DFT results

| compound | space group | system | theory | result | lab value |
|---|---|---|---|---|---|
| rhombohedral Ni2PdCo2 | R-3m, #166 | biaxial ε∥ = -1%, (0001) plane | DFT-PBEsol | unit-cell parameter a 2.512 angstrom; c 30.86 angstrom; theoretical density 10.09 g/cm³; ⟨dNN⟩ 2.443 angstrom; d_min(Pd–first shell) 2.512 angstrom; maximum distance from Pd to its first-shell neighbors 2.631 angstrom | - |
| monoclinic ReMoS2Se2 | Cm, #8 | biaxial ε∥ = +3%, (100) plane | PBE+D3(BJ) | unit-cell parameter a 12.17 angstrom; lattice parameter b 3.261 angstrom; c 5.795 angstrom; theoretical density 7.381 g/cm³; ⟨dNN⟩ 2.430 angstrom; d_min(Se–first shell) 2.536 angstrom | - |
| cubic Ba2AlTaO6 (barium aluminum tantalate) | Fm-3m, #225 | - | DFT-PBEsol | unit-cell parameter a 7.966 angstrom; theoretical density 7.602 g/cm³; ⟨dNN⟩ 2.146 angstrom | - |
| monoclinic As2Se3 (arsenic triselenide) | C2/m, #12 | +1% axial strain in the [001] direction | PBE+D3(BJ) | unit-cell parameter a 13.21 angstrom; lattice parameter b 3.740 angstrom; c 9.369 angstrom; theoretical density 5.583 g/cm³; ⟨dNN⟩ 2.537 angstrom; d_min(As–first shell) 2.464 angstrom | As2Se3 (C2/m): a = 13.37, b = 3.73, c = 9.31 Å (powder, diffraction, on the paper's own axes); unstrained As2Se3 (amorphous): density 4.62 g/cm³ (290 K) |
| HfZrTiSiO8 | P2 | +1% biaxial strain in the (100) plane | DFT-r2SCAN | unit-cell parameter a 5.338 angstrom; lattice parameter b 5.471 angstrom; c 5.624 angstrom; theoretical density 5.450 g/cm³; ⟨dNN⟩ 1.884 angstrom; d_min(O–first shell) 1.798 angstrom | - |
| hexagonal ordered W0.25Mo0.75Te2 | P-6m2, #187 | - | rev-vdW-DF2 | unit-cell parameter a 3.534 angstrom; c 28.15 angstrom; theoretical density 8.139 g/cm³; ⟨dNN⟩ 2.733 angstrom; d_min(W–first shell) 2.737 angstrom; maximum distance from W to its first-shell neighbors 2.737 angstrom | - |
| beta′-ZnCu | - | at a pressure of 7.5 GPa | DFT-PBE | unit-cell parameter a 2.906 angstrom; theoretical density 8.726 g/cm³; ⟨dNN⟩ 2.516 angstrom; d_min(Zn–first shell) 2.516 angstrom; maximum distance from Zn to its first-shell neighbors 2.516 angstrom; dilatation ΔV/V -5.320 % | ZnCu (zhanghengite, Pm-3m) at ambient pressure: density 8.32 g/cm³ (calculated from X-ray cell); ZnCu (β-brass, CsCl type, Pm-3m) at ambient pressure: a = 2.94 Å (298 K) |
| Al2PAs | R3m | -2.4% biaxial strain in the (11-20) plane | DFT-PBEsol | unit-cell parameter a 3.888 angstrom; c 18.85 angstrom; theoretical density 3.163 g/cm³; ⟨dNN⟩ 2.358 angstrom; d_min(As–first shell) 2.400 angstrom; maximum distance from As to its first-shell neighbors 2.420 angstrom | - |
| rhombohedral AlGaO3 | R3c, #161 | - | DFT-PBEsol | unit-cell parameter a 4.888 angstrom; c 13.20 angstrom; theoretical density 5.280 g/cm³; ⟨dNN⟩ 1.885 angstrom; d_min(Ga–first shell) 1.916 angstrom; maximum distance from Ga to its first-shell neighbors 2.090 angstrom | - |
| Ge2SiC | P3m1 | - | rev-vdW-DF2 | unit-cell parameter a 3.026 angstrom; c 8.338 angstrom; theoretical density 4.655 g/cm³; ⟨dNN⟩ 2.064 angstrom; d_min(C–first shell) 1.852 angstrom; maximum distance from C to its first-shell neighbors 2.035 angstrom | - |
| trigonal Ta2ZrC3 | P-3m1, #164 | +2.4% axial strain in the [0001] direction | DFT-r2SCAN | unit-cell parameter a 3.189 angstrom; c 8.060 angstrom; theoretical density 11.45 g/cm³; ⟨dNN⟩ 2.258 angstrom; d_min(Ta–first shell) 2.236 angstrom; maximum distance from Ta to its first-shell neighbors 2.260 angstrom | - |
| hexagonal V3Ta2Ge | P6_3/mmc, #194 | - | DFT-PBE | unit-cell parameter a 4.995 angstrom; c 8.417 angstrom | a = 5.048, c = 8.278 Å (C14 Laves, approximate composition) |